{"formula": "Cd4MnTe5", "sg": "I-4m2, tetragonal", "experiment": "Cd0.8Mn0.2Te (alloy, F-43m): band gap 1.9 eV (0 K, band-edge photoluminescence)", "xc": "hybrid DFT (HSE06)", "theoretical bandgap energy [eV]": 1.90}
{"formula": "B8 BaO", "experiment": "BaO (phase not stated): band gap 3.8 eV (123 to 303 K)", "xc": "hybrid DFT (HSE06)", "theoretical bandgap energy [eV]": 3.80}